Calculated properties

According to rVV10, monoclinic C4H4As8 (P2_1/c) (pressure: 6 GPa) has a volume of 15.0 Å³/atom.
At the r2SCAN+D3(BJ) level, SbGaSe2Te (R3m) (at 8 GPa) shows a volume of 22.5 Å³/atom.
According to hybrid DFT (HSE06), monoclinic BaLi2GeS3Se (Cm) has a volume of 23.3 Å³/atom.
According to DFT (r2SCAN), orthorhombic AlGa3PAs3 (Pmm2) (uniaxial [100] strain of -1.5%) has a volume of 21.9 Å³/atom.
At the rVV10 level, triclinic C4H24Cl2N8NiO8Te4 (P-1) shows a volume of 11.0 Å³/atom.
According to BEEF-vdW, monoclinic MoHf5C4N2 (C2/m) has a volume of 11.9 Å³/atom.
At the r2SCAN+rVV10 level, Nb3Se (Pm-3n) shows a volume of 17.2 Å³/atom.
According to PET-MAD-S 1.6 (machine-learned potential), orthorhombic NiRh6V5 (Immm) (uniaxial [100] strain of -1%) has a volume of 13.2 Å³/atom.
According to DFT (r2SCAN), rhombohedral Mg2Hg5S7 (R-3m) has a volume of 20.2 Å³/atom.
According to rVV10, trigonal Pt4NbSe8Te2 (P3m1) has a volume of 23.3 Å³/atom.
At the PET-MAD-S 1.6 (machine-learned potential) level, tetragonal Tl2Cu2CaBa2O8 (I4/mmm) (pressure: 8 GPa) shows a volume of 13.7 Å³/atom. Experiment gives Tl2Cu2CaBa2O8 (I4/mmm) at ambient pressure a volume of 14.52 Å³/atom (diffraction).
At the mBEEF level, trigonal In4Cu6AgAu (P3m1) shows a volume of 15.8 Å³/atom.
At the r2SCAN+rVV10 level, hexagonal SnO (P6_3mc) shows a volume of 18.8 Å³/atom. Measurements on SnO (P4/nmm) find a volume of 17.48 Å³/atom (diffraction).
At the HSE06+D3(BJ) level, triclinic C2H7N3S2 (P-1) (pressure: 1 GPa) shows a volume of 9.2 Å³/atom.
At the PET-OMAD-S (machine-learned potential) level, tetragonal VCu3S4 (I-42m) shows a volume of 17.2 Å³/atom. Experimentally, VCu3S4 (P-43m) has a volume of 19.59 Å³/atom (diffraction).
At the PET-MAD-S 1.6+D3(BJ) (machine-learned potential) level, Hf2GeSiO8 (P-4m2) (+0.5% biaxial strain in the (001) plane) shows a volume of 11.8 Å³/atom.
According to PET-OMAD-S (machine-learned potential), tetragonal GaAl2P2As (I4mm) (+1.5% (110) biaxial strain) has a volume of 17.2 Å³/atom.
According to PET-MAD-S 1.6+D3(BJ) (machine-learned potential), triclinic C18H10Cl2O2S2 (P-1) has a volume of 11.1 Å³/atom. As measured, it has a volume of 11.20 Å³/atom (130 K, diffraction).
At the vdW-DF level, CsSnH (P21/m) shows a volume of 36.7 Å³/atom.
At the r2SCAN+rVV10 level, monoclinic CrAgP2S6 (P2/c) (uniaxial [001] strain of +1.2%) (remark: not the ground state) shows a volume of 20.4 Å³/atom. Experiment gives unstrained CrAgP2S6 (P2/c) a volume of 20.25 Å³/atom (293 K, diffraction).
According to DFT (r2SCAN), trigonal MgCd5Se4Te2 (P3m1) (uniaxial [11-20] strain of +0.8%) has a volume of 30.6 Å³/atom.
At the DFT (r2SCAN) level, tetragonal NbNaCs2OF5 (I4mm) (uniaxial [110] strain of -0.5%) shows a volume of 17.4 Å³/atom.
According to PET-OMat-S (machine-learned potential), MgNi4Ga3 (R-3m) (at 2 GPa) has a volume of 12.5 Å³/atom.
According to rVV10, triclinic C12H4I4O2S4 (P-1) (pressure: 3 GPa) has a volume of 14.8 Å³/atom. Experimentally, C12H4I4O2S4 (P-1) at ambient pressure has a volume of 17.76 Å³/atom (300 K, diffraction).